monoclinic SnGa4Se7 in Pc, monoclinic
functional: PBEsol
volume: 26.2 Å³/atom
experimental value: volume 26.25 Å³/atom (293 K, diffraction)

alpha-molybdenum trioxide
functional: PBE
remark: it relaxed far from the starting structure
lattice constant a: 16.741 Å
lattice constant b: 3.684 Å
experimental value: a = 13.853, b = 3.696, c = 3.961 Å (293 K, diffraction, on the paper's own axes)

orthorhombic CsScSe2O6 in Pnma, orthorhombic, using the r²SCAN-relaxed structure
functional: r²SCAN with independent particles and HSE06's gap, where absorption reaches 1 per μm
theoretical optical gap: 5.90 eV
experimental value: optical gap 5.2 eV (298 K, UV-vis diffuse reflectance)

2H-SnS2 in P-3m1
functional: r²SCANh
theoretical least direct gap: 2.80 eV
experimental value: smallest direct gap 2.88 eV (CdI2 type (C6), direct transition, optical absorption)

CsPbI2Br in Pnma
functional: r²SCANh
formation energy: -1.32 eV/atom

YAG (YAG)
functional: PBEsol
longitudinal speed of sound: 8.39 km/s
transverse speed of sound: 4.82 km/s
Debye temperature: 721 K
experimental value: longitudinal speed of sound 8.6 km/s (Voigt-Reuss-Hill average of measured elastic constants), transverse speed of sound 4.95 km/s (Voigt-Reuss-Hill average of measured elastic constants), Debye temperature 750 K (single crystal)

tetragonal AuLaSb2 in P4/nmm, tetragonal
functional: r²SCAN+rVV10, at 300 K with vibrations
volume: 26.5 Å³/atom
experimental value: volume 25.66 Å³/atom (diffraction)

CdI2-type nickel ditelluride
functional: revTPSS
formation energy: -0.23 eV/atom
experimental value: formation enthalpy -21 kcal/mol (298 K)

beta-Ge3N4 in P63/m
functional: BEEF-vdW
lattice constant a: 8.139 Å
lattice constant c: 3.120 Å
experimental value: a = 8.028, c = 3.077 Å (β)

P-phase sodium niobate
functional: rev-vdW-DF2
formation energy: -2.65 eV/atom
experimental value: formation enthalpy -1315.9 kJ/mol, or -2.7277 eV/atom (298 K)

trigonal calcium iodide in P-3m1, trigonal
functional: r²SCAN+rVV10
lattice constant a: 4.468 Å
lattice constant c: 6.975 Å
experimental value: a = 4.48, c = 6.96 Å (diffraction)

SrFe2As2 in I4/mmm
functional: MS2
spin moment of Fe: 2.54 μB
experimental value: ordered moment 0.94 μB (for Fe)

L21 InTiPd2
functional: r²SCAN
volume: 16.4 Å³/atom

hexagonal chromium monohydride in P63/mmc, hexagonal
functional: HSEsol
elastic constant C33: 179 GPa
elastic constant C44: 76.8 GPa
elastic constant C66: 86.5 GPa

alpha-CoI2 in P-3m1
functional: LDA
formation energy: -0.02 eV/atom
experimental value: formation enthalpy -88.7 kJ/mol, or -0.306 eV/atom (298 K)

hexagonal chromium gallium carbide in P63/mmc, hexagonal
functional: BEEF-vdW
lattice constant a: 2.886 Å
lattice constant c: 12.595 Å
experimental value: a = 2.88, c = 12.61 Å (MAX phase)

trigonal Bi2SrO6 in P-31m, trigonal
functional: PBE
formation energy: -1.35 eV/atom

trigonal magnesium bromide in P-3m1, trigonal
functional: BEEF-vdW
volume: 29.3 Å³/atom

V2CAs MAX phase
functional: PBE0
Debye temperature: 687 K
experimental value: Debye temperature 444 K (211 MAX phase, calorimetric)

hexagonal Laves phase Ru2Gd
functional: RPBE
lattice constant a: 5.317 Å
lattice constant c: 9.053 Å
experimental value: a = 5.271, c = 8.904 Å (MgZn2 type)

orthorhombic HgBaSe2 in Pmc21, orthorhombic
functional: PBE+D3
formation energy: -1.18 eV/atom

orthorhombic AlLa in Cmcm, orthorhombic
functional: HSE06
lattice constant a: 9.458 Å
lattice constant b: 7.744 Å
lattice constant c: 5.799 Å

hexagonal holmium manganite in P63cm, hexagonal
functional: SCAN
elastic constant C33: 346 GPa
elastic constant C44: 104 GPa
elastic constant C66: 60.3 GPa

α-lithium zinc phosphate
functional: HSE06
static dielectric constant: 5.5

hauerite (manganese disulfide)
functional: PBE+D3
formation energy: -0.61 eV/atom
experimental value: formation enthalpy -224 kJ/mol, or -0.774 eV/atom (298 K)

orthorhombic Cd3Cs2Te4 in Ibam, orthorhombic
functional: MS2
lattice constant a: 6.714 Å
lattice constant b: 13.209 Å
lattice constant c: 15.636 Å
experimental value: a = 6.667, b = 13.01, c = 15.39 Å (diffraction, on the paper's own axes)

tetragonal Ag2Y in I4/mmm, tetragonal
functional: revPBE+D3
volume: 20.4 Å³/atom

Sr(OH)2 in Pnma
functional: RPBE
remark: it relaxed far from the starting structure
theoretical least direct gap: 3.66 eV

perovskite neodymium scandate, using the r²SCAN-relaxed structure
functional: G0W0 from PBE
remark: 4f levels left out
theoretical band gap: 6.72 eV
experimental value: NdScO3 (Pnma): optical gap 5.52 eV (extrapolated as a direct edge, at an unstated temperature, by spectroscopic ellipsometry, on a film)

orthorhombic HgBa2S5 in Pnma, orthorhombic
functional: revPBE+D3
lattice constant a: 12.163 Å
lattice constant b: 8.521 Å
lattice constant c: 8.274 Å
experimental value: a = 12.19, b = 8.677, c = 8.371 Å (293 K, diffraction, on the paper's own axes)

tetragonal Zn3P2S8 in P-4n2, tetragonal
functional: r²SCAN+rVV10
formation energy: -0.58 eV/atom

cubic strontium hexaboride in Pm-3m, cubic
functional: BEEF-vdW
lattice constant a: 4.199 Å
experimental value: a = 4.2 Å (CaB6 type (D21))